According to DFT-PBE, the chalcopyrite MgSnP₂ (110) surface (slab thickness = 8.4 Å) has a VBM depth below vacuum of 5.43 eV. According to PBE+D3(BJ), a neutral Ga vacancy in GaAl2P2Sb [P3m1] (24-atom cell, from the pure elements) (remark: doubtful: it includes the strain energy of another functional's geometry) has a defect formation enthalpy ΔHf of 3.34 eV. Experiment gives undoped AlAs (F-43m) a band gap of 2.16 eV. According to PBE0, neutral Va_As in wurtzite aluminum arsenide (72-atom supercell) has a calculated widest band gap in the vicinity of the Fermi level of 0.926 eV, a calculated energy gap between occupied and unoccupied states of 0.897 eV and a largest atomic spin magnetic moment of 0.137 μ_B. At the DFT-PBE level, Pb_Sb (5-fold site) in LaPd₂Sb₂ [P4/nmm] (dopant: Pb, 12.5%) shows an average DOS within approximately ±0.4 eV of the Fermi level of 0.454 states/eV per atom. According to DFT-PBEsol, neutral Zn_Ge (site 1 of 2) in ordered Mg₀.₅Zn₀.₅GeO₃ [R3] (40-atom supercell) has a calculated widest band gap in the vicinity of the Fermi level of 2.643 eV and a calculated energy gap between occupied and unoccupied states of 0.185 eV. At the DFT-PBEsol level, a neutral Nb vacancy (site 1 of 2) in TaNbN2 [Pmm2] (24-atom cell) shows an average nearest-neighbor outward relaxation at the defect site of 0.078 Å and a greatest distance moved by any host atom of 0.110 Å. At the HSE06@PBE level, the hafnium oxysulfide (001) surface [P2₁3] (slab thickness = 11.3 Å) shows a calculated band gap of 3.31 eV. At the DFT (LDA) level, a 2D sheet of TiZrNTe₂ [R3m] (3-layer slab) shows an energy of cleavage of 0.25 J/m^2. At the GFN1-xTB (tight binding) level, neutral Va_C (site 5 of 5) in ordered Sn₀.₂Si₀.₈C [R3m] (30-atom supercell) shows a calculated widest band gap in the vicinity of the Fermi level of 0.684 eV and a calculated energy gap between occupied and unoccupied states of 0.684 eV. According to DFT-PBEsol, the (0001) surface of CoNi2 [P-3m1] (12.0 Å film) has a net spin moment of 1.03 μB/atom. At the PET-MAD-S 1.6 (machine-learned potential) level, In4Ga3P6As [Cm] shows a bulk modulus B of 68 GPa. At the DFT-PBE level, the ordered Sn₀.₅Ge₀.₅Se₀.₅Te₀.₅ (112̄0) surface [R3m] (slab thickness = 4.2 Å) (remark: doubtful: it includes the strain energy of another functional's geometry) shows a surface energy σ of 0.17 J/m^2.